Ti3Ge2Si [P6_3/mmc, hexagonal] by PET-OMAD-S (machine-learned potential) (remark: without LO-TO splitting) → highest zone-center phonon 377 cm-1
NiO [P42/mmc], +2% uniaxial strain along [100], other dimensions held by DFT-LDA (remark: without LO-TO splitting) → highest zone-center phonon 681 cm-1 [experiment: unstrained NiO (R-3m): highest zone-centre phonon 398.6 cm⁻¹ (295 K, infrared reflectivity)]